DFT results

According to r2SCAN+rVV10, rhombohedral Ge2S3 [R-3] (+2% uniaxial strain along [0001], other dimensions held) has a lowest q = 0 optical phonon frequency ν_opt (minus sign if imaginary) of 88.22 cm-1. At the HSE06 level, rhombohedral Sn2GeSi2 [R-3m] (+0.8% biaxial strain in the (0001) plane) shows a volume per atom of 26 Å³/atom. According to DSH, cubic magnesium telluride (MgTe) [F-43m] (-0.8% biaxial strain in the (001) plane) has a calculated band-gap energy of 3.7 eV. In the lab, unstrained MgTe (F-43m) shows a band gap of 3.6 eV. At the HSE12s level, paramontroseite VO2 (+2.4% biaxial strain in the (010) plane) shows a maximum spin magnetic moment on a single atom of 0.888 Bohr magnetons, an E_strained − E_unstrained of 12.12 meV atom⁻¹ and an average in-plane normal stress (+ tensile, − compressive) of 7.485 GPa.